| formula | space group | functional | remark | result | measured |
|---|---|---|---|---|---|
| M'-TaYO4 | No. 13 | r²SCAN+D4 | - | average volume per atom 12.2 A^3/atom | volume 12.21 Å³/atom (diffraction) |
| Cu3PS4 | Pmn21 | DFT-PBEsol | - | average volume per atom 16.8 A^3/atom | volume 17.52 Å³/atom (diffraction) |
| A15 AlMo3 | - | DFT (r2SCAN) | - | cohesion energy 5.38 eV atom⁻¹ | - |
| monoclinic TaCl5 | No. 12 | RPBE | it relaxed far from the starting structure | formation energy per atom -1.37 eV atom⁻¹ | formation enthalpy -859 kJ/mol, or -1.484 eV/atom (monoclinic, 298 K) |
| orthorhombic K3SbS4 | - | HSEsol | - | cell length a 10.621 Å; cell parameter along the b axis 11.283 Å; c 7.650 Å | a = 10.731, b = 11.279, c = 7.709 Å (powder, 295 K, synchrotron X-ray diffraction, on the paper's own axes) |
| 2H-WSe2 | - | DFT (LDA) | without LO-TO splitting | ω_max(Γ) 310 cm^-1 | highest zone-centre phonon 310 cm⁻¹ (resonant Raman scattering) |
| rock-salt EuSe | Fm-3m | AM05 | - | G_iso 35.3 GPa; orientation-averaged Young's modulus 85.2 GPa; ν_iso 0.209; C11 132 GPa; C12 7.2 GPa; C13 7.2 GPa | C11 116 GPa (cubic, 77 K), C12 12 GPa (cubic, 77 K) |
| zinc-blende GaP | - | OFR2 | - | compression modulus 90 GPa | bulk modulus 88.7 GPa (zincblende) |
| AuBe5-type Ni5Zr | - | DFT-PBEsol | - | magnetic moment per atom 0.06 Bohr magnetons per atom | - |
| rock-salt EuTe | - | HSEsol | - | average volume per atom 35.0 A^3/atom | volume 35.68 Å³/atom (diffraction) |
| half-Heusler CoZrSb | - | DFT-PBEsol | - | longitudinal wave velocity vl 5.65 km/s; speed of sound (shear) 3.22 km/s; Debye temperature θD 403 K | longitudinal speed of sound 5.54 km/s (give or take 0.39, at room temperature, by ultrasonic pulse-echo, on a polycrystal), transverse speed of sound 3.123 km/s (polycrystal, 96% dense, ultrasonic pulse-echo), Debye temperature 399 K (from elastic constants, from measured speeds of sound) |
| cubic Sn3Ce | No. 221 | PBE0 | - | formation energy per atom -0.58 eV atom⁻¹ | formation enthalpy -49.08 kcal/mol (AuCu3 type, 298 K, DTA) |